{"compound": "Cd1 Mg1 P4 Zn4", "space_group": "C2/m", "method": "r2SCAN meta-GGA", "volume [Å³ per atom]": 18}
{"compound": "Cu1 Mn1 Zr2", "space_group": "Immm", "system": "ε_biax = +1.5% in the (001) plane", "method": "SG4", "volume [Å³ per atom]": 16}
{"compound": "Ga7AlSe5S3", "space_group": "P3m1", "system": "+0.75% biaxial strain in the (0001) plane", "method": "rev-vdW-DF2", "volume [Å³ per atom]": 24}
{"compound": "open-framework Si (Si24)", "space_group": "Cmcm", "method": "Stillinger-Weber (force field)", "volume [Å³ per atom]": 22, "experiment": "Si (Fd-3m): volume 20.02 Å³/atom (diffraction)"}